Computed values

According to MACE-MPA-0 (machine-learned potential), monoclinic Pt₃CoGe₄ (Pm) (+0.8% biaxial strain in the (010) plane) has a cell volume per atom of 16 Å³ per atom.

At the DFT-PBE level, hexagonal vanadium disilicide (+1% biaxial strain in the (0001) plane) shows a density of states within about 0.2 eV of the Fermi energy of 0.573 states/eV per atom.

At the rev-vdW-DF2 level, PtVGeSi (Pm) shows a density of states within about 0.2 eV of the Fermi energy of 0.634 states/eV per atom.

According to DFT (r2SCAN), orthorhombic MoW₂Si₆ (C222) (-2.4% biaxial strain in the (100) plane) (remark: without LO-TO splitting) has a maximum zone-center phonon frequency (no LO-TO splitting) of 458 1/cm.

At the rSCAN level, CdSiO2 (P-6m2) (remark: doubtful: it includes the strain energy of another functional's geometry) shows a formation enthalpy of -1.4 eV atom⁻¹.

According to DFT (r2SCAN), a sheet of CoCl2 (-0.75% uniaxial strain along a shortest lattice vector) has an ionisation energy of 6.9 eV.

According to DFT-PBEsol, cubic diamond (carbon) (+3% uniaxial strain along [001]) has a static relative permittivity of 6. In the lab, unstrained C (Fd-3m) shows a static permittivity of 5.7 (roughly).

At the HSE06@PBE level, MgHg3Zn2S6 (P3m1) (on the lattice of CdHg3Zn2S6) shows a calculated band-gap energy of 1.2 eV.

At the PW91 level, tetragonal TiZrBa₂O₆ (P4/mmm) (at 8 GPa) shows a cell volume per atom of 14 Å³ per atom.

At the SevenNet-l3i5 (machine-learned potential) level, hexagonal Ti (titanium) (P6/mmm) shows a G_Hill of 17.92 GPa, an E_VRH of 50.52 GPa, an E − E_hcp of 27.78 meV/atom, a Poisson's ratio from the Hill-averaged bulk and shear moduli of 0.409, a vL (polycrystal) of 5.003 km/s and a polycrystalline shear wave velocity of 1.959 km/s. When Ti (P6/mmm) is measured, the shear modulus is 60 GPa (polycrystal, resonant ultrasound) and the Young's modulus is 152 GPa (polycrystal, resonant ultrasound). When Ti (P63/mmc) is measured, the longitudinal speed of sound is 6.263 km/s. When Ti (phase not stated) is measured, the transverse speed of sound is 3125 m/s (polycrystal, 293 K, isotropic, unbounded solid). When Ti (α (hcp), P63/mmc) is measured, the Poisson's ratio is 0.33 (293 K).

At the DFT-PBE level, cubic Hg₂O (mercurous oxide) (Pn3̄m) (on the lattice of Ag2O) shows a density of states within about 0.2 eV of the Fermi energy of 0.396 states/eV per atom.

At the MACE-MPA-0 (machine-learned potential) level, cubic Hf₄Cd₃SnO₁₂ (Im3̄) shows a wavenumber of the lowest-lying optical phonon at the Brillouin zone centre (negative if imaginary) of -110.2 1/cm.

At the DFT (LDA) level, K4ZnCSe (R3m) shows a cell volume per atom of 28 Å³ per atom.

At the LDA (VWN) level, hexagonal WP (tungsten monophosphide) (P6₃/mmc) (at 2.5 GPa, started as wurtzite) shows a density of states within about 0.2 eV of the Fermi energy of 0.926 states/eV per atom and a ⟨vF⟩ of 4.205 10⁵ m/s.

At the PBE+D3(BJ) level, Ga4TeSe2S (R3m) (-2.25% uniaxial strain along [11-20]) shows a cell length a of 3.807 Å, a c of 47.74 Å, a mass per unit volume of 5.029 g/cc, an average nearest-neighbor distance of 2.456 Å, a d_min(S–first shell) of 2.394 Å and a distance from S to its farthest first-shell neighbor of 2.419 Å.

At the SCAN level, trigonal Cd₂CaAs₂ (P3̄m1) shows a calculated Eg^dir of 0.711 eV.

At the PBE+D3(BJ) level, rhombohedral Al₂AsP (R3m) shows an average electron effective mass of 0.33 mₑ.

According to MACE-MPA-0 (machine-learned potential), monoclinic Nb₃Hf (P2/m) has a formation enthalpy of 0.0 eV atom⁻¹.

According to PW91, hexagonal NbP (niobium monophosphide) (P6₃mc) (remark: doubtful) has a density of states within about 0.2 eV of the Fermi energy of 0.425 states/eV per atom.

According to DFT (LDA), 1T-hafnium disulphide (+0.8% biaxial strain in the (0001) plane) has a calculated band-gap energy of 0.6 eV. In the lab, unstrained HfS2 (P-3m1) shows a band gap of 2.0 eV (indirect).

According to revPBE, rhombohedral HgCdSSe (R3m) (remark: without LO-TO splitting) has a maximum zone-center phonon frequency (no LO-TO splitting) of 257 1/cm.

At the DFT-PBEsol level, monoclinic SnAg₂Au₃ (C2/m) (-1.5% biaxial strain in the (001) plane) shows a cell volume per atom of 18 Å³ per atom.

According to PBE+D3(BJ), Si3C (R3m) (-3% uniaxial strain along [0001]) has a density of states within about 0.2 eV of the Fermi energy of 0.166 states/eV per atom, a ⟨vF⟩ of 6.324 10⁵ m/s and an axial stress under uniaxial loading (tensile positive) of -6.646 GPa.

At the SevenNet-l3i5 (machine-learned potential) level, monoclinic AlGa₄As₃Sb₂ (Cm) (+0.8% biaxial strain in the (001) plane) shows an E_strain of 0.877 meV/atom and an average in-plane stress (tensile positive) of 0.670 GPa.